## Bi2O5Sr2 (Pnma)
HSE06+D3 results
cell volume per atom: 18.1 Å³/atom

## tetragonal SrC2 (I4/mmm)
optB88-vdW results
formation energy: -0.16 eV/atom
lab value: formation enthalpy -84.5 kJ/mol, or -0.292 eV/atom (tetragonal, 298 K)

## PbBiO2Cl (Cmcm), on the r2SCAN structure
G₀W₀@r2SCAN results
calculated E_gap: 3.49 eV
lab value: optical gap 2.45 eV (at an unstated temperature, by diffuse reflectance, on a powder)

## AgGeYb (P-62m)
rev-vdW-DF2 results
cell volume per atom: 20.5 Å³/atom
lab value: volume 19.81 Å³/atom (diffraction)

## Be (P63/mmc)
RPBE results
lattice constant a: 2.282 Å
cell length c: 3.597 Å
lab value: a = 2.29, c = 3.61 Å (α, hcp (A3))

## BaO4S (Pnma)
revPBE+D3 results
elastic modulus C33: 98.0 GPa
elastic modulus C44: 6.9 GPa
elastic modulus C66: 21.4 GPa

## CeClO4W (Pc)
r2SCAN+rVV10 results
remark: in its own antiferromagnetic order
magnetic moment per atom: 0.00 Bohr magnetons per atom

## alpha-AlH3
B3LYP results
lattice constant a: 4.644 Å
cell length c: 11.751 Å
lab value: a = 4.449, c = 11.804 Å (powder)

## Fe5O12Y3 garnet
PBE+U results
remark: of the electrons alone, at long wavelengths
refractive index (RI): 2.39
Δn: 0.000
lab value: refractive index 2.22 (single crystal, at 1153 nm)

## tetragonal Ge3Nb5
revPBE+D3 results
magnetic moment per atom: 0.00 Bohr magnetons per atom

## B2Ni3O6 (Pnnm)
PBE+U results
calculated E_gap: 3.66 eV

## Br2Hg3Se2 (C2/m)
MS2 results
cell volume per atom: 29.9 Å³/atom
lab value: volume 28.79 Å³/atom (diffraction)